Q: What does r2SCAN+SOC give for CaTiIrGa (F-43m) (remark: doubtful)?
A: The hole effective mass (harmonic mean over directions) is 0.960 m0.

Q: What does BLYP give for the (100) surface of Sr2Cu3O5 (Cmmm) (3.9 Å film)?
A: The work function is 3.83 eV.

Task: estimate the LDA result for the (110) surface of Mo3Cr4 (I4/mmm) (6.3 Å film) (remark: doubtful: it includes the strain energy of another functional's geometry).
Answer: surface energy γ 3.43 J m-2

Q: What does r2SCAN+rVV10 give for a substitutional cadmium impurity at the antimony site in Sb2STe2 (R-3m) (1 in 14)?
A: The calculated max. energy gap near EF is 0.469 eV and the calculated electronic gap between occupied and empty levels is 0.000 eV.

Q: What does HISS give for the (100) surface of In3Al2As4Sb (Imm2) (8.5 Å film) (remark: doubtful: it includes the strain energy of another functional's geometry)?
A: The surface energy γ is 0.64 J m-2.

Q: What does r2SCAN+SOC give for the (001) surface of NbW (P4/nmm) (19.4 Å film)?
A: The work function is 3.89 eV.

Q: What does PET-OMat-S (machine-learned potential) give for a substitutional tin impurity at the indium site in TiAgZnIn (P4mm) (1 in 8)?
A: The substitution energy is 0.10 eV.

Task: estimate the PBEsol result for FeRh2Co (I-4m2).
Answer: magnetization M 1.01 μ_B/atom

As measured, Cu2ZnSiS4 (Pmn21) has a band gap of 2.97 eV (wurtz-stannite, 300 K, indirect).
Q: What does BEEF-vdW give for Cu2ZnSiS4 (Pmn21)?
A: The calculated max. energy gap near EF is 1.349 eV and the calculated electronic gap between occupied and empty levels is 1.349 eV.

Q: What does r²SCAN give for TiCu4ZnAl2 (P4/mmm)?
A: The cell length a is 4.030 Å and the cell parameter along the c axis is 6.476 Å.

Q: What does r2SCAN+SOC give for the (110) surface of Ag4TeSe5 (I4/m) (12.3 Å film)?
A: The average DOS within approximately ±0.2 eV of the Fermi level is 0.487 states/eV per atom.

Task: estimate the PBEsol result for the (010) surface of CoIn2 (Fddd) (7.0 Å film).
Answer: average distance from each atom to its closest neighbor 2.545 Å, film thickness (nucleus to nucleus) 6.166 Å and minimum interatomic distance 2.444 Å

Q: What does r2SCAN+D3(BJ) give for a substitutional phosphorus impurity at the selenium site (next to 1 Cd and 3 Mg) in MgCdZnSe3 (P3m1) (1 in 12) (remark: doubtful: the moment doesn't fit the electron count, so bands are partly filled on this k-mesh)?
A: The calculated max. energy gap near EF is 1.550 eV and the calculated electronic gap between occupied and empty levels is 0.000 eV.

Q: What does PBEsol give for the (100) surface of Ti5ZnGa2 (I4/mmm) (6.0 Å film)?
A: The work function is 4.02 eV.

Q: What does MACE-MPA-0 (machine-learned potential) give for FeAgPd5Cu2 (Fmm2)?
A: The shear modulus (VRH average) is 50.94 GPa, the Young's modulus (Voigt–Reuss–Hill average) is 136.8 GPa, the largest normal-mode wavenumber at the simulation cell's Brillouin-zone center is 215.8 cm-1, the energy of mixing ΔE_mix (reference states: FePd6Cu2 and FeAg6Cu2, both in space group Fmmm) is -9.380 meV atom⁻¹, the ν_VRH is 0.343 and the longitudinal sound speed in the polycrystalline material is 4.531 km/s.

Task: estimate the HSE06 result for a substitutional chlorine impurity at the selenium site in CdInAlSe4 (I-4) (1 in 20).
Answer: calculated max. energy gap near EF 1.638 eV, calculated electronic gap between occupied and empty levels 0.200 eV and highest spin magnetic moment among all atomic sites 0.294 Bohr magnetons

Q: What does LDA give for the (100) surface of BaZn2Sb2 (P4/nmm) (7.6 Å film) (remark: doubtful: it includes the strain energy of another functional's geometry)?
A: The surface energy γ is 0.62 J m-2.

Task: estimate the PET-OMat-S (machine-learned potential) result for Ba3BiAsS8 (P3m1).
Answer: volume 29.6 Å³/atom

Q: What does PBEsol give for Zn substituting for Cu in AgCu (R-3m) (1 in 16)?
A: The average DOS within approximately ±0.4 eV of the Fermi level is 0.303 states/eV per atom.

Task: estimate the r²SCAN result for Ga substituting for Zn in HgZnS2 (I-42d) (1 in 8).
Answer: substitution energy 0.94 eV

Task: estimate the PBEsol result for a substitutional phosphorus impurity at the sulfur site (site 1 of 2) in Ag2HgSnS3Se (Cm) (1 in 12) (remark: doubtful).
Answer: cell spin magnetic moment 0.300 Bohr magnetons and highest spin magnetic moment among all atomic sites 0.062 Bohr magnetons

Task: estimate the HSE06 result for lutetium sesquitelluride (R-3).
Answer: volume 34.3 Å³/atom

Q: What does PBEsol give for the (001) surface of MgAl2GeO6 (C2/c) (10.0 Å film)?
A: The ionization potential (IP) is 7.08 eV.

Q: What does PBEsol give for BaSr3Cu2As2O2 (Pm)?
A: The volume is 21.4 Å³/atom.

Q: What does r2SCAN+SOC give for a substitutional indium impurity at the silver site (site 1 of 7) in NiAg11Sn4 (Pmm2) (1 in 22) (remark: doubtful: it includes the strain energy of another functional's geometry)?
A: The substitution energy is 0.27 eV.

When CdO (Fm-3m) is measured, the volume is 12.94 Å³/atom (diffraction).
Task: estimate the rev-vdW-DF2 result for monteponite (cadmium monoxide).
Answer: volume 13.3 Å³/atom

Q: What does TASK give for a neutral arsenic-site vacancy (site 1 of 3) in Al6PAs5 (P-4m2) (48-atom cell) (remark: doubtful)?
A: The cell spin magnetic moment is 1.042 Bohr magnetons.

Task: estimate the HSE06 result for a substitutional rhenium impurity at the silicon site in 1T-silicon ditelluride (11.1% Re).
Answer: average DOS within approximately ±0.4 eV of the Fermi level 0.349 states/eV per atom

Q: What does r²SCAN give for a neutral nitrogen-site vacancy (4-fold site) in ScAlN2 (Pmc2_1) (32-atom cell) (remark: doubtful: the moment doesn't fit the electron count, so bands are partly filled on this k-mesh)?
A: The cell spin magnetic moment is 0.852 Bohr magnetons and the highest spin magnetic moment among all atomic sites is 0.158 Bohr magnetons.

Q: What does PET-MAD-S 1.6 (machine-learned potential) give for Nb3W4 (R-3m)?
A: The bulk modulus K is 181 GPa.

Q: What does PET-OMat-S (machine-learned potential) give for the (110) surface of V5Al4 (I4/mmm) (12.2 Å film)?
A: The surface energy γ is 1.62 J m-2.

Task: estimate the BEEF-vdW result for Mg2RhCoSb2 (C2/c).
Answer: average DOS within approximately ±0.4 eV of the Fermi level 0.535 states/eV per atom, near-EF spin polarization 0.89 % and highest spin magnetic moment among all atomic sites 0.877 Bohr magnetons